With HSE06, we obtain for scheelite-type yttrium orthovanadate a calculated smallest direct band-gap energy E_g,dir of 4.40 eV. In experiments on YVO4 (zircon, I41/amd), the band gap is 3.8 eV (single crystal, optical absorption and reflectance).
Calculations on CaCd2Te3 (No. 9) with HSE06 yield a calculated smallest direct band-gap energy E_g,dir of 2.30 eV and a calculated E_g (with SOC) of 2.05 eV.
With r2SCAN, we obtain for K2CdGeS4 (No. 5) a calculated smallest direct band-gap energy E_g,dir of 3.12 eV.
With HSE06, we obtain for Ag3SbSe4 (No. 31) a calculated smallest direct band-gap energy E_g,dir of 0.87 eV.
With HSE06, we obtain for silver metagermanate (No. 36) a calculated smallest direct band-gap energy E_g,dir of 1.55 eV and a calculated E_g (with SOC) of 1.47 eV. Experimentally, Ag2GeO3 (phase not stated) has a band gap of 1.8 eV.
Calculations on RuTeSe (No. 198) with HSE06 yield a calculated smallest direct band-gap energy E_g,dir of 1.33 eV.
With HSE06+D3, we obtain for Ag2ZnSnTe3S (No. 8) a calculated smallest direct band-gap energy E_g,dir of 0.58 eV, a ρ of 5.99 g/cm^3 and a formation energy with respect to competing phases of 120 meV/atom.
With HSEsol, we obtain for Cd2ZnTe3 (Cc) a calculated smallest direct band-gap energy E_g,dir of 1.70 eV, a calculated E_g (with SOC) of 1.40 eV, a ρ of 5.86 g/cm^3 and a formation energy with respect to competing phases of 4 meV/atom.
Calculations on Ag2HgSiSeS3 (Pc) with r2SCANh yield a calculated smallest direct band-gap energy E_g,dir of 1.88 eV, a calculated E_g (with SOC) of 1.87 eV, a ρ of 5.56 g/cm^3 and a formation energy with respect to competing phases of 20 meV/atom.
Calculations on RbDyO2 (No. 166) with HSE06 (remark: 4f levels left out) yield a calculated smallest direct band-gap energy E_g,dir of 5.26 eV.
Calculations on BaZrTeO6 (No. 163) with HSE06 yield a calculated smallest direct band-gap energy E_g,dir of 4.71 eV, a ρ of 5.17 g/cm^3 and a formation energy with respect to competing phases of 1 meV/atom.
With HSE06, we obtain for Ga8SiO14 (No. 26) a calculated smallest direct band-gap energy E_g,dir of 4.06 eV and a calculated E_g (with SOC) of 4.06 eV.
With HSE06, we obtain for LaAsO3 (P21/m) a calculated smallest direct band-gap energy E_g,dir of 3.97 eV, a ρ of 6.16 g/cm^3 and a formation energy with respect to competing phases of 13 meV/atom.
Calculations on SrCaSi (No. 62) with HSE06 yield a calculated smallest direct band-gap energy E_g,dir of 0.82 eV.
Calculations on AgMg2AlTe4 (No. 121) with HSE06 yield a calculated smallest direct band-gap energy E_g,dir of 2.64 eV, a calculated E_g (with SOC) of 2.41 eV, a ρ of 4.46 g/cm^3 and a formation energy with respect to competing phases of 3 meV/atom.
Calculations on CeTh3O8 (R-3m) with HSE06 yield a calculated smallest direct band-gap energy E_g,dir of 3.61 eV.
Calculations on fluorite-type ytterbium(II) fluoride with HSE06 yield a calculated smallest direct band-gap energy E_g,dir of 2.02 eV.
Calculations on NiSnCl6 (P-31c) with HSE06 yield a calculated smallest direct band-gap energy E_g,dir of 4.11 eV and a calculated E_g (with SOC) of 4.09 eV.
With HSE06, we obtain for LiInGeO4 (Pnma) a calculated smallest direct band-gap energy E_g,dir of 4.26 eV.
With HSE06, we obtain for Ca4SbBr5 (C2/m) a calculated smallest direct band-gap energy E_g,dir of 2.06 eV.
With r2SCAN+U, we obtain for PdVO3 (No. 2) a calculated smallest direct band-gap energy E_g,dir of 0.76 eV.
With HSE06, we obtain for Ca2MoO4 (No. 55) a calculated smallest direct band-gap energy E_g,dir of 1.92 eV, a ρ of 4.51 g/cm^3 and a formation energy with respect to competing phases of 35 meV/atom.
With HSE06, we obtain for TiNb3O6 (No. 148) a calculated smallest direct band-gap energy E_g,dir of 1.60 eV, a ρ of 5.42 g/cm^3 and a formation energy with respect to competing phases of -61 meV/atom.
Calculations on stannite Cu2CdSiTe4 (No. 121) with HSEsol yield a calculated smallest direct band-gap energy E_g,dir of 1.34 eV, a ρ of 5.93 g/cm^3 and a formation energy with respect to competing phases of -13 meV/atom. As measured, Cu2CdSiTe4 (I-42m) has a density of 5.8811 g/cm³ (tetragonal, calculated from X-ray cell).